Computed values

HfPbO4 [I41md] by r²SCAN+rVV10 → volume 13.2 Å3/atom
InN [F-43m], at 7.5 GPa by AM05 → volume 14.8 Å3/atom; vs experimental value: InN (P63mc) at ambient pressure: volume 15.39 Å³/atom (diffraction)
ordered In0.25Ga0.75Te0.75Se0.25 [P3m1], ε_biax = +0.75% in the (0001) plane by r²SCAN+D3(BJ) → volume 30.6 Å3/atom
Ca2NiPt3 [R-3m] by r²SCAN → volume 17.7 Å3/atom
Ga2NSb [Pmc21] by HSEsol+SOC → volume 18.2 Å3/atom
Zr3IrGa5 [P-62m] by HSE06 → volume 17.3 Å3/atom
Sr2PtZn [R3m] by r²SCAN → volume 33.2 Å3/atom
YSc3Ga2N6 [P2/m] by r²SCAN+SOC → volume 11.4 Å3/atom